Simulation summary

r²SCAN+D3(BJ) gives Zn2SnGeS6 (space group R3, no. 146) a volume per atom of 20 Å3/atom.
PET-MAD-S 1.6+D3(BJ) (machine-learned potential) predicts that ZrSnPtS6 (space group P3m1, no. 156) ((0001) biaxial strain, ε = +1%) has a volume per atom of 21 Å3/atom.
PET-MAD-S 1.6+D3(BJ) (machine-learned potential) predicts that CH4N2S (space group P21/c) has a volume per atom of 11 Å3/atom. When it is measured, the volume is 11.88 Å³/atom (diffraction).
r²SCAN+rVV10+SOC gives CuAuInAlTe4 (space group I-4, no. 82) ((110) biaxial strain, ε = +0.8%) a volume per atom of 30 Å3/atom.
MACE-MPA-0 (machine-learned potential) gives Sr2CaSn3O9 (space group Pm, no. 6) a volume per atom of 13 Å3/atom.
r2SCAN meta-GGA predicts that RbKAg2Cl6 (space group P-1, no. 2) (remark: doubtful: two programs disagree under PBEsol) has a volume per atom of 29 Å3/atom.
PET-OMat-S (machine-learned potential) predicts that MnPt2Sn (space group Fm-3m) has a volume per atom of 17 Å3/atom.
BEEF-vdW predicts that FeCo2Zn (space group Fm-3m, no. 225) has a volume per atom of 12 Å3/atom.
PET-MAD-S 1.6 (machine-learned potential) predicts that Rh3IrAl4 (space group P4/mmm, no. 123) (at a pressure of 5 GPa) has a volume per atom of 13 Å3/atom.
mBEEF predicts that In4NP2Sb (space group P3m1, no. 156) has a volume per atom of 25 Å3/atom.
DFT-LDA predicts that D024 ZrPd3 has a volume per atom of 15 Å3/atom. In the lab, it shows a volume of 15.74 Å³/atom (diffraction).
GGA-PBEsol predicts that Ru4LiGaGe2 (space group P4/mmm, no. 123) has a volume per atom of 13 Å3/atom.
r²SCAN+D3(BJ)-ATM gives γ-TiCu (space group P4/nmm) a volume per atom of 14 Å3/atom. In the lab, TiCu (P4/nmm) shows a volume of 14.22 Å³/atom (diffraction).
PET-MAD-S 1.6 (machine-learned potential) predicts that CaMgPH (space group R-3m, no. 166) has a volume per atom of 19 Å3/atom.
GGA-PBEsol gives Ge3Si (space group P21/m, no. 11) ((001) biaxial strain, ε = -2%) a volume per atom of 21 Å3/atom.
MS-PBEl gives Ba2SrMoO6 (space group Fm-3m) a volume per atom of 16 Å3/atom.
DFT-LDA gives CrPdP (space group P-62m, no. 189) (ferromagnetic alignment) a volume per atom of 13 Å3/atom.
GGA-PBEsol gives Tl2NbO3F (space group I4mm) a volume per atom of 17 Å3/atom.
HSE06 hybrid DFT gives NaLi3Nb4O12 (space group Im-3m) a volume per atom of 12 Å3/atom.
optB88-vdW gives Zr3Ni2Cu (space group Cmmm, no. 65) a volume per atom of 17 Å3/atom.
r2SCAN meta-GGA gives Zr3IrPdIn3 (space group P-6, no. 174) a volume per atom of 20 Å3/atom.
rVV10 gives MgSnO2 (space group Imma) a volume per atom of 18 Å3/atom.
GGA-PBEsol gives Mg2Ag3Cd3 (space group P-6m2) (+0.8% uniaxial strain along [1-100]) a volume per atom of 18 Å3/atom.
HISS gives In6GaAs7 (space group R3, no. 146) a volume per atom of 27 Å3/atom.
GGA-PBEsol gives RhCu5 (space group P2/m) a volume per atom of 12 Å3/atom.
MACE-MPA-0+D3(BJ) (machine-learned potential) gives LuAlH6 (space group R-3m) (at 8 GPa) a volume per atom of 7 Å3/atom.
DFT-LDA gives Pb4Sn3S7 (space group Imm2, no. 44) a volume per atom of 24 Å3/atom.
r²SCAN+rVV10 gives Pb2SiC (space group R3m, no. 160) (at a pressure of 1 GPa) a volume per atom of 21 Å3/atom.
PET-OMat-S (machine-learned potential) gives Zr4HfTaMo2C8 (space group C2/m, no. 12) ((001) biaxial strain, ε = +2%) a volume per atom of 12 Å3/atom.
r2SCAN meta-GGA gives La2PtAs2 (space group P63/mmc, no. 194) a volume per atom of 25 Å3/atom.
rVV10 predicts that Ta4Se3S5 (space group R3m, no. 160) has a volume per atom of 21 Å3/atom.
vdW-DF-cx predicts that KNaLiAg3P2 (space group R3m, no. 160) has a volume per atom of 22 Å3/atom.